{"compound": "Sr3NiO4", "space_group": "R-3c", "method": "rigid-ion Morse (force field)", "volume per atom [Å³/atom]": 16.1}
{"compound": "ZrTe2 (zirconium ditelluride)", "space_group": "P-3m1", "method": "optB88-vdW", "mean density of states in a window of roughly ±0.2 eV centred on E_F [states/eV per atom]": 0.289, "average electron speed at the Fermi level [10⁵ m/s]": 3.975}
{"compound": "TiPtGe2", "space_group": "Pmc21", "system": "ε = +3% along [010], all other strain components zero", "method": "DFT (PBEsol)", "mean density of states in a window of roughly ±0.2 eV centred on E_F [states/eV per atom]": 0.611, "strain energy [meV/atom]": 9.290, "uniaxial stress (+ tensile, − compressive) [GPa]": 6.209}
{"compound": "HfNbSe4", "space_group": "P-3m1", "method": "r²SCAN+rVV10", "mean density of states in a window of roughly ±0.4 eV centred on E_F [states/eV per atom]": 0.355, "VRH shear modulus G [GPa]": 27.40, "polycrystalline Young's modulus (Hill) [GPa]": 66.47, "C11 [GPa]": 130.8, "C12 [GPa]": 27.74, "C13 [GPa]": 10.65}
{"compound": "ZrTiPd2Si2", "space_group": "R3m", "system": "+0.8% biaxial strain in the (11-20) plane", "method": "PET-OMat-S (machine-learned potential)", "strain energy [meV/atom]": 1.617, "average in-plane normal stress (+ tensile, − compressive) [GPa]": 1.810}
{"compound": "AgNi6Au", "space_group": "P4/mmm", "method": "PET-OMat-S (machine-learned potential)", "bulk modulus [GPa]": 176}
{"compound": "BaSrScHfO6", "space_group": "F-43m", "method": "TASK", "calculated electronic band gap [eV]": 0.00}
{"compound": "BaZrIrAl", "space_group": "F-43m", "method": "MACE-MPA-0 (machine-learned potential)", "remark": "doubtful: the cell is unstable against strain in DFT", "C11 [GPa]": 137.5, "C12 [GPa]": 100.7, "C44 [GPa]": -29.68}
{"compound": "Ba2AgLiTe2F2", "space_group": "P-4m2", "system": "+6.75% shear strain between [001] and [100]", "method": "HSE06 hybrid DFT", "calculated E_g (direct) [eV]": 2.908, "strain energy [meV/atom]": 9.502, "shear component of the stress tensor [GPa]": 1.796}
{"compound": "AgCu2AsSe4", "space_group": "I-42m", "method": "SevenNet-l3i5 (machine-learned potential)", "VRH shear modulus G [GPa]": 11.98, "polycrystalline Young's modulus (Hill) [GPa]": 33.39, "C11 [GPa]": 65.07, "C12 [GPa]": 49.97, "C13 [GPa]": 45.91, "C33 [GPa]": 58.84}
{"compound": "InGaP2", "space_group": "P3m1", "system": "-4.5% biaxial (0001) strain at constant perpendicular cell length", "method": "r2SCAN meta-GGA", "average distance from each atom to its closest neighbor [angstrom]": 2.361, "smallest first-neighbour distance of gallium [angstrom]": 2.310, "longest Ga–X distance (X = first-shell neighbor) [angstrom]": 2.338}
{"compound": "Ru2Ir3Ag3", "space_group": "Pmm2", "system": "at the lattice parameters of Ru2Co3Ag3", "method": "DFT (PBEsol)", "mean density of states in a window of roughly ±0.2 eV centred on E_F [states/eV per atom]": 1.172}
{"compound": "TaN (tantalum nitride)", "space_group": "P63/mmc", "method": "PET-OMat-S (machine-learned potential)", "volume per atom [Å³/atom]": 10.9, "experiment": "TaN (P6/mmm): volume = 11.28 Å³/atom (diffraction)"}
{"compound": "CsPo", "space_group": "Pbam", "method": "DFT (PBEsol)", "bulk modulus [GPa]": 14}
{"compound": "IrO3 (iridium trioxide)", "space_group": "R-3c", "method": "DFT (PBEsol)", "mean density of states in a window of roughly ±0.2 eV centred on E_F [states/eV per atom]": 0.472}
{"compound": "PbHgTe2", "space_group": "P4/mmm", "method": "PET-OMat-S (machine-learned potential)", "frequency of the lowest Γ-point optical mode (negative values denote imaginary frequencies) [cm^-1]": -51.01}